Computed values

Ti₅Mn₄Co [#123] was studied in PBEsol, where its calculated band gap equals 0.00 eV.
As₂TeSeBr₂ [#6] (Pm atomic arrangement with 46% mixed pairs) was studied in LDA, where its average volume per atom equals 26.5 Å^3/atom.
Within HSE06, MnPtAl [#194] is found to have a density of states within about 0.2 eV of the Fermi energy of 0.247 states/eV per atom, a spin polarization P close to the Fermi level of -2.26 % and a maximum spin magnetic moment on a single atom of 4.137 μ_B.
Within LDA, CaGa₂Te₄ [#66] is found to have a calculated E_g (direct) of 0.469 eV.
Ir2NiCuAl6 [Amm2] was studied in BEEF-vdW, where its density of states within about 0.2 eV of the Fermi energy equals 0.335 states/eV per atom.
W₅TiNi₂ [#115] was studied in r2SCAN, where its D_calc equals 15.43 g/cm³, its average nearest-neighbor distance equals 2.498 Å, its length of lattice vector a equals 4.906 Å, its unit-cell edge length c equals 4.850 Å and its average Ti-site bond length (14 nearest neighbors) equals 2.841 Å.
Mo₃Co₂Ni [#187] was studied in vdW-DF-C09, where its density of states within about 0.2 eV of the Fermi energy equals 1.144 states/eV per atom, its spin polarization P close to the Fermi level equals -2.92 % and its maximum spin magnetic moment on a single atom equals 0.316 μ_B.
BaLaFe₂O₆ [#123] was studied in LDA, where its magnetic moment equals 0.66 μ_B/atom.
In₂SnS [#122] ((001)-plane biaxial strain: +1.5%) was studied in r2SCAN, where its strain-induced change in total energy equals 2.135 meV per atom and its average of the two in-plane principal stresses (tension taken as positive) equals 0.756 GPa.
Within r2SCAN, manganese gallium selenide (MnGa₂Se₄) [#82] (+0.5% [001] uniaxial strain) is found to have a strong-absorption onset (α = 10 μm⁻¹) of 2.881 eV, a reflectance at 589 nm of 24.19 %, a refractive index at 589 nm of 2.934, an extinction coefficient κ (λ = 589 nm) of 0.073, a refractive index at 193 nm of 2.140 and an extinction coefficient κ (λ = 193 nm) of 1.843.
Within LDA, TiRh₂Al₅ [#10] is found to have a density of states within about 0.2 eV of the Fermi energy of 0.520 states/eV per atom.
SnGe₅Se₁₂ [#5] (-1% [100] uniaxial strain) was studied in PBEsol, where its average volume per atom equals 29.4 Å^3/atom.
RhCoRu₂Ni₂ [#8] was studied in PBEsol, where its average volume per atom equals 12.0 Å^3/atom.
Within PBEsol, LaCoGe₃ [#107] ((001)-plane biaxial strain: -1%) is found to have an average volume per atom of 17.9 Å^3/atom. Experiment gives unstrained LaCoGe3 (I4mm) a volume of 18.67 Å³/atom (diffraction).
Within SevenNet-l3i5 (machine-learned potential), ScRhGe [P-62m] (-1.6% uniaxial strain along [11-20]) is found to have an average volume per atom of 16.7 Å^3/atom.
SrSb4O6Br2 [I4/mmm] (-0.75% biaxial strain in the (001) plane) was studied in rVV10, where its strain-induced change in total energy equals 1.123 meV per atom and its average of the two in-plane principal stresses (tension taken as positive) equals -1.291 GPa.